Simulation summary

Li2VNbO6 (#146); PET-OMAD-S (machine-learned potential); volume: 10 Å3/atom
rocksalt cesium chloride (#225); PBE+D3(BJ); volume: 42 Å3/atom [measured: volume 43.24 Å³/atom (diffraction)]
high quartz (silica), +1.6% biaxial strain in the (0001) plane, other dimensions held; PET-MAD-S 1.6 (machine-learned potential); lowest zone-center optical phonon frequency (negative if imaginary): 41.11 cm^-1
Ruddlesden-Popper barium orthoplumbate (#139); LDA (remark: doubtful: it includes the strain energy of another functional's geometry); enthalpy of formation: -2.4 eV per atom
cubic Sc2O3 (Ia-3); PBE; enthalpy of formation: -3.5 eV per atom [measured: formation enthalpy -1918.8 kJ/mol (298 K)]
Pb2TiSnO6 (#25), -1.2% biaxial strain in the (001) plane; SevenNet-0 (machine-learned potential) (remark: doubtful: it relaxed to a cell whose proportions differ from the given one's by over 8%); energy relative to the unstrained structure: 0.611 meV per atom; average of the two in-plane principal stresses (tension taken as positive): 2.122 GPa
defect chalcopyrite CdGa2Te4 (I-4); PW91; electron band mass: 0.12 mₑ
ThNi2Ge2 (#139); AM05; lowest zone-center optical phonon frequency (negative if imaginary): 49.42 cm^-1